DFT results

crystal, symmetry, case, theory, remark, result, experiment
AuCu3-type ScPd₃, -, -, PBEsol, -, elastic constant C44 96.87 GPa; Voigt-Reuss-Hill Poisson ratio ν_VRH 0.315; isotropic aggregate VP 5.173 km/s; polycrystalline shear wave velocity 2.689 km/s; θD from the mean sound velocity 360.6 K, -
trigonal dititanium carbide, R3̄m, -, PBE, -, (ρλ)_ab 10.48 10⁻¹⁶ Ω m²; c-axis resistivity scaling figure of merit (ρ0λ) 19.72 10⁻¹⁶ Ω m², -
ZrTaAl2, P4/mmm, -, r2SCAN, -, (ρλ)_ab 11.34 10⁻¹⁶ Ω m²; c-axis resistivity scaling figure of merit (ρ0λ) 12.87 10⁻¹⁶ Ω m²; Voigt-Reuss-Hill Poisson ratio ν_VRH 0.279; isotropic aggregate VP 5.486 km/s; polycrystalline shear wave velocity 3.039 km/s; θD from the mean sound velocity 386.4 K, -
ordered Ga₀.₅Al₀.₅N, R3̄m, at the lattice parameters of InAlN₂, PBEsol, -, hole effective mass mh* harmonically averaged over directions 0.868 m₀, -
hexagonal zinc sulfide, -, under uniaxial strain of -3% in the [0001] direction, PBE, -, CBM effective mass 0.18 m₀, unstrained ZnS (P63mc): electron mass = 0.28 m_e (experimental value quoted from Madelung's 1992 compilation)
MgZn3Se4, I-42m, -, PET-MAD-S 1.6 (machine-learned potential), -, Voigt–Reuss–Hill shear modulus 26.34 GPa; Young's modulus E in the Hill approximation 68.50 GPa; elastic constant C11 79.42 GPa; elastic constant C12 45.69 GPa; elastic constant C13 46.19 GPa; elastic constant C33 79.19 GPa, -
B₂NAs, P4̄m2, +1% (100) biaxial strain, r2SCAN, -, E_strain 2.997 meV/atom; average in-plane stress (tensile positive) 5.199 GPa, -
potassium sodium scandium fluoride (K₂NaScF₆), Fm3̄m, at the lattice parameters of K₂NaAlF₆, PBEsol, -, calculated band gap Eg 7.46 eV, -
InSe (indium monoselenide), Fm3̄m, at the lattice parameters of InTe, PBEsol, without LO-TO splitting, highest optical phonon frequency at Γ 25 cm⁻¹, "unstrained InSe (gamma (layered), R3m): highest zone-centre phonon = 227 cm⁻¹ (Raman)"
MgTe (magnesium telluride), Fm3̄m, -, PBE, -, Voigt–Reuss–Hill shear modulus 31.19 GPa; Young's modulus E in the Hill approximation 76.44 GPa; elastic constant C11 90.28 GPa; elastic constant C12 24.44 GPa; elastic constant C44 30.09 GPa, -
Pd, Fm-3m, -, r2SCAN, -, total EPC strength λ 0.393; mean free path of electrons at room temperature 7.821 nm, -
D022 tantalum trialuminide, -, -, PBEsol, -, ΔHf -0.32 eV/atom, "formation enthalpy = -26.1 kcal/mol, or -0.283 eV/atom (298 K)"